InHCl in #139, under 6 GPa pressure by HSE06 → lowest optical-branch frequency at the BZ center (negative for an imaginary mode) 38.21 cm⁻¹
L10 iron platinum by AM05 → mean atomic volume 13.3 Å3/atom; vs observed: volume 13.80 Å³/atom (diffraction)
ordered Ba0.75Sr0.25Cl2 in #221 by PET-MAD-S 1.6 (machine-learned potential) → bulk elastic modulus 34 GPa
Sb2Te2O7 in #12 by HSE06 (remark: doubtful) → directional harmonic mean hole mass ⟨1/mh*⟩⁻¹ 1.215 m0
NbHfLaO6 in #163 by r²SCAN+D3(BJ)-ATM → mean atomic volume 14.2 Å3/atom
MgBeZn2Se4 in P3m1 by HSE06+BSE → real part of the complex refractive index at 589 nm with excitonic effects 2.616
ordered Mg0.6Zn0.4O in #139, shear strain of +1.8% between the [001] and [100] directions by PBEsol → strain energy 1.108 meV per atom, shear stress component 2.067 GPa
Sn2AgYS4 in #10, -2% [001] uniaxial strain by r2SCAN → unit-cell parameter a 6.924 Å, lattice constant b 4.038 Å, length of lattice vector c 6.968 Å, theoretical density 5.072 g/cm^3, mean distance to the closest neighbouring atom 2.794 Å, shortest Y–X distance (X in the first shell) 2.743 Å
ZnAgCuGeS4 in #82 by PBEsol+D3(BJ) → ΔEf -0.50 eV per atom
OsY in #194 by HSE03 → bulk elastic modulus 124 GPa
Hg3Cd2S3Se2 in #44, under biaxial strain of +2.4% in the (001) plane, other dimensions fixed by Stillinger-Weber (force field) → strain energy 12.19 meV per atom, average of the two in-plane principal stresses (tension taken as positive) 2.974 GPa
NaAuBaTe2 in P2/c by PBEsol → static dielectric constant κ 12.2
ordered Cd0.2Hg0.8Te in #119 by r2SCAN → calculated bandgap 0.00 eV; vs observed: Cd0.2Hg0.8Te (alloy, F-43m): band gap 0.16 eV (298 K, optical absorption)
Cd6S5Te in #8 by PBEsol → lowest optical-branch frequency at the BZ center (negative for an imaginary mode) 26.54 cm⁻¹
NbTaRuC in P-6m2 by r2SCAN → density of electronic states g(E) within roughly 0.2 eV on either side of the Fermi level 0.584 states/eV per atom
WNb2HfO10 in #99 by LDA (remark: doubtful: it includes the strain energy of another functional's geometry) → ΔEf -2.94 eV per atom
CuAg2AsTe4 in #82, +1% (110) biaxial strain by PET-OMAD-S (machine-learned potential) → lowest optical-branch frequency at the BZ center (negative for an imaginary mode) 23.10 cm⁻¹
InCdSc2 in #225 by BEEF-vdW → density of electronic states g(E) within roughly 0.2 eV on either side of the Fermi level 0.941 states/eV per atom, mean carrier speed at the Fermi energy 2.312 10⁵ m/s
Ag2CdO4 in I41/a by r2SCAN → ΔEf -0.47 eV per atom
Sn4Mg2NaKO10F2 in #12 by PBEsol → modulus of rigidity (Hill average) 18.04 GPa, modulus of elasticity (Hill average) 46.87 GPa, polycrystalline Poisson's ratio ν (Hill average) 0.299, longitudinal sound velocity vl (polycrystalline) 3.910 km/s, shear sound speed (polycrystalline) 2.095 km/s
LaPd2Sn2 in C2/m by LDA → density of electronic states g(E) within roughly 0.2 eV on either side of the Fermi level 0.558 states/eV per atom
chalcopyrite CuGaSe2 in I-42d by PBEsol+D3(BJ) → ΔEf -0.35 eV per atom; vs observed: formation enthalpy -316.6 kJ/mol
SrMg2H6 in P4/mmm by DD-r²SCANH → calculated minimum direct band gap 5.016 eV
Al2W in #63, under 3 GPa pressure by r2SCAN → mean atomic volume 14.7 Å3/atom
Li4Cs2PSb in #25 by QSGW → calculated bandgap 1.98 eV
B7N5Sb2 in #119 by r2SCAN → ΔEf -0.17 eV per atom
AlZn2SrGe in #107 by HSE06 (remark: without LO-TO splitting) → highest-frequency Γ mode without LO–TO splitting 321 cm⁻¹
GaCuTeSe in #9 by PBEsol+D3(BJ) → mean atomic volume 24.0 Å3/atom
Zn4Hg4Se5S3 in #1 by PBEsol → mean atomic volume 24.0 Å3/atom
MoSi2-type PdZr2 in #139 by r²SCAN-L → density of electronic states g(E) within roughly 0.2 eV on either side of the Fermi level 0.718 states/eV per atom, mean carrier speed at the Fermi energy 3.995 10⁵ m/s
AgYS2 in #156 by PET-OMAD-S (machine-learned potential) → bulk elastic modulus 69 GPa
Li4NCl in R-3m, -0.5% biaxial strain in the (0001) plane by PBEsol (remark: doubtful) → directional harmonic mean hole mass ⟨1/mh*⟩⁻¹ 0.972 m0